Simulation summary

Calculations on InGa$_{3}$P$_{3}$As (Cm) (-3% biaxial strain in (001), no Poisson relaxation) with GFN1-xTB (tight binding) yield a strain energy of 22.41 meV atom⁻¹ and an average in-plane stress (tensile positive) of -5.470 GPa.
With LAK, we obtain for In2GaAl4Sb7 (Imm2) (remark: doubtful: it includes the strain energy of another functional's geometry) an enthalpy of formation of -0.26 eV atom⁻¹.
With DFT-PBEsol, we obtain for the chromium titanium niobium nitride CrTi$_{4}$NbN$_{6}$ (P$\bar{3}$m1) (ε_[0001] = -1%, uniaxial) (remark: doubtful) a magnetic moment per atom of 0.17 μ_B/atom.
With PBEsol+U, we obtain for α-HFeO$_{2}$ ((010) biaxial strain, ε = +3%) (remark: doubtful) an electron effective mass of 2.94 m_e.
Calculations on FeMg3S8 (R-3) with PET-OMat-S (machine-learned potential) (remark: without LO-TO splitting) yield a highest-frequency Γ mode without LO–TO splitting of 488 cm-1.
With DFT (r2SCAN), we obtain for WMoS4 (R3m) (+2.25% biaxial strain in the (0001) plane, other dimensions held) a direction-averaged hole mass m$_{h}$ (harmonic mean) of 0.581 m_e.
With RPBE, we obtain for intermetallic FePt$_{3}$ (P4/mmm) (at p = 3 GPa) a calculated band gap of 0.00 eV.
With PET-OMat-S (machine-learned potential), we obtain for Sn$_{2}$S$_{3}$Se (Imm2) ((001) biaxial strain, ε = +1.5%) a strain energy of 2.065 meV atom⁻¹ and an average in-plane stress (tensile positive) of 0.843 GPa.
Calculations on rock-salt TaC (Fm$\bar{3}$m) with rSCAN yield an average volume per atom of 11.1 Å³/atom. When it is measured, the volume is 11.04 Å³/atom (diffraction).
With r2SCAN+rVV10+SOC, we obtain for SnGePb$_{14}$ (P$\bar{4}$2m) a density of states within about 0.4 eV of the Fermi energy of 0.188 states/eV per atom.
With LAK, we obtain for intermetallic TiMo (R$\bar{3}$m) a density of states within about 0.2 eV of the Fermi energy of 1.068 states/eV per atom and a mean Fermi speed of 4.276 10⁵ m/s.
With DFT (r2SCAN), we obtain for the zirconium tantalum nitride ZrTaN$_{2}$ (P4/mmm) (remark: doubtful: it includes the strain energy of another functional's geometry) an enthalpy of formation of -1.47 eV atom⁻¹.
Calculations on the hafnium molybdenum tungsten nitride HfMo$_{2}$WN$_{2}$ (P4mm) with DFT-PBEsol yield a density of states within about 0.2 eV of the Fermi energy of 0.379 states/eV per atom, an intraband plasma frequency ω$_{p}$ (isotropic average) of 4.349 eV, an in-plane Drude plasma frequency of 4.993 eV, an unscreened plasma frequency along c of 2.622 eV, a directionally averaged resistivity–mean free path product of 13.40 10⁻¹⁶ Ω m² and an in-plane ρλ product of 10.60 10⁻¹⁶ Ω m².
With revPBE, we obtain for CoNiPI (P3m1) (remark: doubtful: it relaxed to a cell whose proportions differ from the given one's by over 8%) a density of states within about 0.2 eV of the Fermi energy of 0.870 states/eV per atom and a mean Fermi speed of 1.941 10⁵ m/s.
With DFT-PBEsol, we obtain for EuTiO3 (Pm-3m) an enthalpy of formation of -3.30 eV atom⁻¹.
Calculations on the europium aluminum silicide EuAl$_{2}$Si$_{2}$ (P$\bar{3}$m1) with r2SCAN+rVV10 (remark: doubtful: it includes the strain energy of another functional's geometry) yield an enthalpy of formation of -0.42 eV atom⁻¹.
Calculations on the scandium barium bismuth oxide ScBa$_{2}$BiO$_{6}$ (P4/mmm) with MACE-MPA-0 (machine-learned potential) yield a lowest optical-branch frequency at the BZ center (negative for an imaginary mode) of 67.81 cm-1.
With MACE-MPA-0 (machine-learned potential), we obtain for Sr2TiSnO6 (P4/m) an average volume per atom of 12.9 Å³/atom.
Calculations on Al$_{5}$P$_{3}$As$_{2}$ (Imm2) with DFT-PBEsol (remark: doubtful) yield a total (electronic + ionic) dielectric constant of 10.9.
Calculations on intermetallic RuNi (P4/mmm) (ε_[100] = -1.5%, uniaxial) with DFT (LDA) yield a density of states within about 0.2 eV of the Fermi energy of 1.333 states/eV per atom, a mean Fermi speed of 3.778 10⁵ m/s, a strain energy of 2.589 meV atom⁻¹ and a uniaxial tensile stress (negative in compression) of -4.955 GPa.
Calculations on HfSnS$_{3}$O (Cm) (ε_[010] = +2.4%, uniaxial) with DFT (r2SCAN) yield a direction-averaged hole mass m$_{h}$ (harmonic mean) of 1.159 m_e, a strain energy of 4.900 meV atom⁻¹ and a uniaxial tensile stress (negative in compression) of 3.176 GPa.
With WC, we obtain for GaB$_{2}$N$_{2}$Sb (P3m1) a density of states within about 0.2 eV of the Fermi energy of 0.158 states/eV per atom.
With DFT-PBEsol, we obtain for Zr3Ti4N7 (C2/m) (+1.6% uniaxial strain along [001], other dimensions held) a density of states within about 0.4 eV of the Fermi energy of 0.408 states/eV per atom, a strain energy of 4.329 meV atom⁻¹ and a uniaxial tensile stress (negative in compression) of 8.037 GPa.
Calculations on intermetallic TaAg$_{3}$ (Pm$\bar{3}$m) with DFT-PBE yield a density of states within about 0.2 eV of the Fermi energy of 1.857 states/eV per atom, a mean Fermi speed of 2.151 10⁵ m/s, an elastic stiffness constant C$_{11}$ of 122.2 GPa, an elastic stiffness constant C$_{12}$ of 121.9 GPa and an elastic stiffness constant C$_{44}$ of 47.95 GPa.